Computed values

compound  space group  case  theory  volume [Å³/atom]  lab value
Ga3AlP2Sb2  R3m  -  r2SCAN+rVV10  24.3  -
Au5Sr  P6/mmm  -  HSE06  21.5  volume 21.10 Å³/atom (diffraction)
CoSn2  I4/mcm  +1.5% uniaxial strain along [110]  CHGNet 0.3.0 (machine-learned potential)  18.9  unstrained CoSn2 (I4/mcm): volume 18.42 Å³/atom (diffraction)
Cs5AuO2Te  P4/mmm  -  GAM  42.4  -